DFT results

DFT-r2SCAN run on lithium terbium erbium selenide Li3TbEr2Se6 (C2/m) finished: volume = 23 Å³ per atom
DFT-r2SCAN run on yttrium manganese carbide Y2Mn2C3 (C2/m) finished: volume = 13 Å³ per atom
DFT-r2SCAN run on Ba-Ag-In-Al compound Ba2Ag3In4Al (P-4m2) finished: volume = 27 Å³ per atom
DFT-r2SCAN run on ZnPtSbO6 (P-31c) finished: volume = 11 Å³ per atom
DFT-r2SCAN run on Cs2RbIn9 (I-4m2) finished: volume = 36 Å³ per atom
DFT-r2SCAN run on La-Rh-Sn compound La3Rh4Sn13 (Pm-3n) finished: volume = 24 Å³ per atom; vs expt.: volume = 23.14 Å³/atom (diffraction)
DFT-r2SCAN run on La-Al compound La2Al3 (Cmce) finished: volume = 26 Å³ per atom
DFT-r2SCAN run on La2Pd4CuSn3 (P-4m2) finished: volume = 22 Å³ per atom
DFT-r2SCAN run on α-cristobalite SiO2 (P41212) finished: volume = 14 Å³ per atom; vs expt.: volume = 14.35 Å³/atom (diffraction)
r²SCAN+rVV10 run on Tl2BaSn2Se4 (C2/m) finished: volume = 31 Å³ per atom
DFT-r2SCAN run on Ba3Cu2PuO9 (C2/m) finished: volume = 14 Å³ per atom
DFT-r2SCAN run on yttrium vanadium aluminum nitride Y2V4Al3N3 (C2/c) finished: volume = 14 Å³ per atom
DFT-r2SCAN run on ordered Cu2Ga0.5Al0.5 (C2/m) finished: volume = 12 Å³ per atom
DFT-r2SCAN run on Ta2Ru5Rh (Pbam) finished: volume = 14 Å³ per atom
DFT-r2SCAN run on Ba-Sr compound Ba7Sr2 (P-62m) finished: volume = 64 Å³ per atom
DFT-r2SCAN run on TmNiC2 (Amm2) finished: volume = 12 Å³ per atom
DFT-r2SCAN run on Ba2OF2 (P42/mcm) finished: volume = 25 Å³ per atom
DFT-r2SCAN run on strontium platinum aluminum arsenide Sr2Pt7AlAs3 (I-4m2) finished: volume = 19 Å³ per atom
DFT-r2SCAN run on La-Y-Cu compound LaY5Cu4 (P4/mmm) finished: volume = 24 Å³ per atom
DFT-r2SCAN run on antiperovskite Co3PdN finished: volume = 11 Å³ per atom
r²SCAN+U run on potassium thallium plutonium oxide K2Tl3PuO6 (C2/m) finished: volume = 19 Å³ per atom
DFT-r2SCAN run on Y-Au-Sn compound Y4Au3Sn (Pmm2) finished: volume = 25 Å³ per atom
DFT-r2SCAN run on CdReO4F (C2/m) finished: volume = 17 Å³ per atom
DFT-r2SCAN run on La-Ni-Pt-Al compound LaNiPtAl5 (Imm2) finished: volume = 18 Å³ per atom
DFT-r2SCAN run on Ca2MnIr4P3 (P-4m2) finished: volume = 16 Å³ per atom
DFT-r2SCAN run on NaTl2AgF8 (I-4m2) finished: volume = 13 Å³ per atom
DFT-r2SCAN run on Ce3Pt4 (R-3) finished: volume = 22 Å³ per atom
DFT-r2SCAN run on ilmenite-type LiTaO3 (R-3) finished: volume = 11 Å³ per atom; vs expt.: LiTaO3 (R3c): volume = 10.57 Å³/atom (293 K, diffraction)
r²SCAN+rVV10 run on PbSb2Po4 (R-3m) finished: volume = 35 Å³ per atom
DFT-r2SCAN run on SrMg9Pd3 (C2/m) finished: volume = 21 Å³ per atom
r²SCAN+rVV10 run on francium potassium gold antimonide FrK2Au3Sb2 (R-3m) finished: volume = 32 Å³ per atom
r²SCAN+U run on CdFe3(CO3)4 (P1) finished: volume = 11 Å³ per atom